r²SCAN run on Ti2Sc2B5C [R-3m] finished: calculated bandgap energy = 0.00 eV
AFQMC on the volume (with the RPA's size correction and r²SCAN+rVV10's curve) run on K2Mg(CO3)2 [R-3m] finished: equilibrium volume V_0 from auxiliary-field QMC = 11.88 Å^3/atom, bulk modulus from auxiliary-field quantum Monte Carlo = 59 GPa [lab value: bulk modulus = 57 GPa (single crystal, synchrotron single-crystal XRD in a diamond-anvil cell)]